DFT results

At the mBJ level, Sn2Ge2SeTe3 (Cm) shows a computed band gap of 0.48 eV.
At the DD-r²SCANH level, PbH3Br (Cmc21) (at 5 GPa) shows a computed band gap of 4.46 eV.
According to HSE, Mg4BC (P-3m1) (P-3m1 order with 100% unlike pairs) has a computed band gap of 0.00 eV.
According to r²SCAN, Sr4ZnSi3 (Pmm2) has a computed band gap of 0.00 eV.
According to HSE, ZrSnPtS6 (P-31c) has a computed band gap of 2.14 eV.
Experiment gives InAs (wurtzite, P63mc) a band gap of 0.48 eV (nanostructure, 10 K, polarized photocurrent spectroscopy). At the SCAN+rVV10 level, wurtzite InAs (P63mc) (+1.6% biaxial strain in the (10-10) plane, other dimensions held) shows a computed band gap of 0.00 eV.
At the SOGGA11-X level, MgBeSnPbAs4 (C2) shows a computed band gap of 2.25 eV.
At the HSE level, CaAuBi (P6_3mc) shows a computed band gap of 0.00 eV.
In experiments on unstrained NaNbO3 (perovskite, Pbcm), the band gap is 3.3 eV. According to RS-DDH, NaNbO3 (P4mm) (+1.8% shear strain between [001] and [110]) has a computed band gap of 3.62 eV.
At the HSE level, Ni4AgSe8 (F-43m) (+0.8% uniaxial strain along [111]) shows a computed band gap of 0.00 eV.
At the DD-r²SCANH level, C7H9N (Fdd2) (at 2 GPa) shows a computed band gap of 6.83 eV.
At the GGA-PBEsol level, Co2FeAl (Fm-3m) (+2.4% biaxial strain in the (110) plane) shows a computed band gap of 0.00 eV.
At the r²SCAN level, InCuS (R-3m) shows a computed band gap of 0.00 eV.
According to GGA-PBEsol, Hf2NiRh (P4/mmm) has a computed band gap of 0.00 eV.
At the HSE level, In5Ga2SbN8 (P3m1) (on the lattice of In5Ga2AlN8) shows a computed band gap of 0.00 eV.
At the OFR2 level, Cr2Os (Fd-3m) shows a computed band gap of 0.00 eV.